{"compound": "CaAlGeN3", "space_group": "#9", "method": "r2SCAN+rVV10", "magnetic moment [Bohr magnetons per atom]": 0.0}
{"compound": "EuMg3(BF4)8", "space_group": "C2/m", "method": "DFT-HSE06", "calculated band gap E_g [eV]": 4.4}
{"compound": "Sr4AgInTe2O12", "space_group": "P-1", "method": "DFT-r2SCAN", "modulus of rigidity (G) [GPa]": 47, "modulus of elasticity in tension [GPa]": 125}
{"compound": "GaAlS3", "space_group": "P3c1", "method": "r2SCAN+rVV10", "crystal density [g/cm^3]": 3.17, "energy above the lowest-energy combination of other phases [meV atom⁻¹]": 18, "cohesive energy [eV per atom]": 4.22}
{"compound": "TiV2Tc2Co", "space_group": "#131", "method": "DFT-r2SCAN", "crystal density [g/cm^3]": 8.23, "energy above the lowest-energy combination of other phases [meV atom⁻¹]": 230, "cohesive energy [eV per atom]": 5.42, "N(E_F) [per eV per atom]": 0.73}
{"compound": "WMoO6", "space_group": "P-1", "method": "r2SCAN+U+rVV10", "crystal density [g/cm^3]": 6.17, "energy above the lowest-energy combination of other phases [meV atom⁻¹]": 6}
{"compound": "4H-ZnSe", "space_group": "P63mc", "method": "r2SCAN+rVV10", "modulus of rigidity (G) [GPa]": 30, "modulus of elasticity in tension [GPa]": 78, "measured": "ZnSe (F-43m): shear modulus = 29.1 GPa, Young's modulus = 70 GPa"}
{"compound": "RbSbTeSe", "space_group": "R3m", "method": "r2SCAN+rVV10, with faces that a learned potential relaxed and DFT didn't", "E_f (5 nm NP, from slabs relaxed by MLIP, not DFT) [eV per atom]": -0.613}